DFT results

hexagonal Cd3Zn (space group No. 194), face: (0 0 1) by a learned potential, on slabs that it relaxed and DFT didn't => average surface energy of the equilibrium crystal shape from slabs relaxed with a machine-learned potential rather than DFT 0.69 J/m², area fraction of the dominant facet family in the Wulff shape (MLIP-relaxed slabs, no DFT relaxation) 34 %, flatness of the Wulff polyhedron based on surface slabs relaxed only with a machine-learned force field 1.4, elongation of the Wulff polyhedron based on surface slabs relaxed by a machine-learned force field instead of DFT 1, Wulff particle sphericity Ψ (surface slabs relaxed by a machine-learning force field, not DFT) 0.90, A({001})/A_total in the Wulff construction (slabs relaxed by MLIP only, not DFT) 33 %
cubic RbCdF3 (space group Pm-3m) by r2SCAN => theoretical density 4.92 g/cm3, atomization energy per atom 3.60 eV per atom; vs experiment: density = 4.971 g/cm³ (perovskite (cubic), 298 K, X-ray)
tetragonal BaNi2B2C (space group No. 139) by r2SCAN => volume 12.6 Å^3/atom
tetragonal ScZrF7 (space group No. 113) by r2SCAN => volume 14.0 Å^3/atom
4H-SiC, doped with 10^20.2 cm⁻³ Al, grown at 2000 °C with anion share 0.7 by r²SCAN => log₁₀ of the valence-band hole concentration in cm⁻³ 19.77, base-10 logarithm of the compensating charge per cubic centimeter 16.07, supersaturation (μ − μ_sat) -0.237 eV
rhombohedral Na3VO4 (trisodium orthovanadate) (space group No. 161) by r2SCAN => magnetic moment per atom 0.00 μB per atom
tetragonal ThOS (thorium oxide sulfide) (space group No. 129) by HSE06 => volume 17.6 Å^3/atom; vs experiment: volume = 17.62 Å³/atom (100 K, diffraction)
monoclinic PbAuBr3 (space group No. 14) by r²SCAN+rVV10 => theoretical VBM–CBM gap 2.90 eV